We ran r2SCAN on BaSi7P10 [P1] and found that its mass per unit volume is 2.88 g cm⁻³, its decomposition energy (negative if stable) is -41 meV/atom and its E_coh is 4.19 eV/atom.

When BiInS3 [Pnma] is calculated with HSE06+D3, the calculated smallest direct gap is 2.34 eV, the calculated SOC-corrected band gap is 1.79 eV, the mass per unit volume is 6.11 g cm⁻³ and the decomposition energy (negative if stable) is -2 meV/atom. Experimentally, BiInS3 (Pnma) has a band gap of 1.3 eV (film, 500 nm, optical absorption).

We ran r2SCAN+rVV10 on SrMg6Zn3 [P21/m] and found that its mass per unit volume is 3.24 g cm⁻³, its decomposition energy (negative if stable) is 30 meV/atom, its E_coh is 1.88 eV/atom and its DOS(EF) is 0.38 per eV per atom.

When ZrPd2Cu [I4/mmm] is calculated with r2SCAN, the net magnetization is 0.0 μ_B/atom.

We ran the study of a defect (r2SCAN, against HSE06's band edges) on phosphorus at the oxygen position (P_{O}) in HgCd2O3 [R-3m] and found that its defect formation enthalpy at mid-gap EF under the growth conditions most favourable to the defect is 7.85 eV and its E_form (lowest-energy defect site, midgap EF, growth conditions favouring the defect) is 5.90 eV.

When Mn2VO3(PO4) [Cm] is calculated with r2SCAN+U, the net magnetization is 0.9 μ_B/atom.

We ran r2SCAN on the (121) ZnNi2O4 surface [I41/a] and found that its surface formation energy is 1.4 J/m2.

When LuY35Mo6O72 [P1] is calculated with r2SCAN, the formation enthalpy is -3.6 eV/atom.

We ran r2SCAN+U on Mg3Co3(AsO4)4 [P21/c] and found that its largest atomic magnetic moment is 2.56 μ_B, its magnetization is 0.00 T and its lowest energy among non-FM spin configurations, referenced to FM is -6 meV per magnetic atom.

When Mg8GaSb7F40 [P1] is calculated with r2SCAN, the net magnetization is 0.0 μ_B/atom.

We ran r2SCAN on Th4SbTe3 [P4/mmm] and found that its bulk elastic modulus is 86 GPa.

We ran RPBE on Pd4AlSi [Pmc21] (slab: large) and found that its RPBE adsorption energy of H relative to that of S is 0.90 eV.

When the (001) surface of CsPb2I5 [I4/mcm] is calculated with r2SCAN+rVV10, the surface formation energy is 0.2 J/m2.

When ZrAs [Fm-3m] is calculated with r2SCAN, the atomic volume is 20 A^3/atom. Measurements on ZrAs (P63/mmc) find a volume of 20.16 Å³/atom (diffraction).

We ran r2SCAN on Ca2Zn7 [R-3m] and found that its mass per unit volume is 5.56 g cm⁻³, its decomposition energy (negative if stable) is 6 meV/atom, its E_coh is 1.88 eV/atom and its DOS(EF) is 0.31 per eV per atom.

We ran r2SCAN+rVV10 on TlCr3S5 [C2/m] and found that its atomic volume is 19 A^3/atom.

When Mn6AlSi [P4/mmm] is calculated with r2SCAN, the formation energy of the most stable exchange antisite pair is 0.13 eV.

When Pb4SnTe5 [R-3m] is calculated with a search for surface states (r2SCAN+rVV10), the calculated extension of empty surface states into the gap from the conduction band edge is 0.00 eV, the calculated extent of occupied surface states into the band gap is 0.00 eV and the calculated energy range of the band gap covered by surface states is 0.00 eV.

We ran r2SCAN on Ca3Mo2O7 [Cmc21] and found that its net magnetization is 0.0 μ_B/atom.

We ran r2SCAN+rVV10 on Th3P4-type La3Te4 and found that its calculated bandgap energy is 0.0 eV.

We ran RPBE on the (10-11) LuNi4B surface [P6/mmm] (spin-restricted) and found that its surface formation energy is 1.8 J/m2.

When the (221) surface of Nb6IrAu [Pm-3] is calculated with r2SCAN, the surface formation energy is 2.6 J/m2.

When Pd5Pt5In2 [C2/m] is calculated with r2SCAN, the formation enthalpy is -0.3 eV/atom.

When Bi3AuO6 [P2/m] is calculated with r2SCAN, the mass per unit volume is 9.87 g cm⁻³, the decomposition energy (negative if stable) is 24 meV/atom and the E_coh is 3.75 eV/atom.